When Cr2S3Se in P3m1 (pressure: 2 GPa) is calculated with PET-MAD-S 1.6+D3(BJ) (machine-learned potential) (remark: without LO-TO splitting), the top optical phonon is 512 cm⁻¹.
When NiAs-type ScTe in P63/mmc is calculated with hybrid DFT (HSE06) (remark: without LO-TO splitting), the top optical phonon is 216 cm⁻¹.
Measurements on InN (F-43m) find a highest zone-centre phonon of 457 cm⁻¹ (film, Raman scattering). When InN in F-43m (-4.5% biaxial strain in the (110) plane, other dimensions held) is calculated with vdW-DF3-opt1 (remark: without LO-TO splitting), the top optical phonon is 530 cm⁻¹.
We ran MEAM (force field) on B2 TiCo in Pm-3m (+6.75% shear strain between [001] and [110]) (remark: without LO-TO splitting) and found that its top optical phonon is 339 cm⁻¹.
When TaRu7 in P-6m2 is calculated with SevenNet-0 (machine-learned potential) (remark: without LO-TO splitting), the top optical phonon is 233 cm⁻¹.
When NaYW2O8 in I-4 is calculated with PET-OMAD-S (machine-learned potential) (remark: without LO-TO splitting), the top optical phonon is 898 cm⁻¹.
We ran EAM (force field) on Ag2Pt5Cu in I4/mmm (remark: without LO-TO splitting) and found that its top optical phonon is 211 cm⁻¹.
We ran PET-MAD-S 1.6 (machine-learned potential) on Cd3ZnS2Te2 in P3m1 (pressure: 6 GPa) (remark: without LO-TO splitting) and found that its top optical phonon is 339 cm⁻¹.